DFT results

According to HSE06 hybrid DFT, Zn12Mg3GeF32 (C2) has a calculated band-gap energy of 4.72 eV.
At the r2SCAN meta-GGA level, PbCa4Sr2SiO2 (I4/mmm) shows a calculated band-gap energy of 0.00 eV.
At the HSE06 hybrid DFT level, C5H6O2N2 (Ibam) shows a calculated band-gap energy of 4.46 eV.
According to r2SCAN meta-GGA, Ti2ScAgTe6 (P-31m) has a calculated band-gap energy of 0.00 eV.
According to HSE06 hybrid DFT, Mo6Ti9N14 (P63/mcm) has a calculated band-gap energy of 0.00 eV.
According to HSE06 hybrid DFT, HoSeCl (Pmmn) (remark: 4f levels left out) has a calculated band-gap energy of 3.12 eV.
At the r2SCAN meta-GGA level, CdAg2GeSe2S2 (Fmm2) shows a calculated band-gap energy of 0.52 eV.
At the HSE06 hybrid DFT level, CdPbTeO6 (P-31c) shows a calculated band-gap energy of 0.60 eV.
At the HSE06 hybrid DFT level, Si2O3 (R-3) shows a calculated band-gap energy of 5.67 eV.
When Si0.4Ge0.6 (alloy, amorphous) is measured, the optical gap is 1.41 eV (film, hydrogenated alloy). At the r2SCAN+rVV10 level, Ge3Si2 (P41212) shows a calculated band-gap energy of 1.54 eV.
At the HSE06 hybrid DFT level, GaNa2IO6 (P21/c) shows a calculated band-gap energy of 2.87 eV.
At the r2SCAN meta-GGA level, Nb2Hf7N9 (Fm-3m) shows a calculated band-gap energy of 0.00 eV.
At the G0W0 with spin-orbit coupling level, Al4SnTe4 (I-4) shows a calculated band-gap energy of 2.24 eV.
At the r2SCANh level, Ni5OF8 (P-1) shows a calculated band-gap energy of 3.67 eV.
According to r2SCAN+rVV10, Ba2SiTe4 (P21/m) has a calculated band-gap energy of 1.41 eV.
According to HSE06 hybrid DFT, K6Si2H5S4Cl (I4) has a calculated band-gap energy of 4.82 eV.
According to G0W0 with spin-orbit coupling, Hg3Na16Te8 (R-3m) has a calculated band-gap energy of 2.20 eV.
Experiment gives WLaN3 (R3c) a band gap of 1.2 eV (powder). According to evGW0, WLaN3 (R3c) has a calculated band-gap energy of 2.09 eV.
According to HSE06 hybrid DFT, MnCa6O8 (Fm-3m) has a calculated band-gap energy of 3.89 eV.
At the r2SCAN meta-GGA level, Ga11TlAs12 (P3m1) shows a calculated band-gap energy of 0.63 eV.
According to HSE06 hybrid DFT, ZrTe2O8 (C2/m) has a calculated band-gap energy of 3.21 eV.
According to r2SCAN meta-GGA, HfZnSi (Pnma) has a calculated band-gap energy of 0.00 eV.
At the HSE06 hybrid DFT level, ReW2Ba2CsO12 (C2/c) shows a calculated band-gap energy of 4.78 eV.
According to HSE06 hybrid DFT, IrSr2LiO6 (I4/m) has a calculated band-gap energy of 0.50 eV.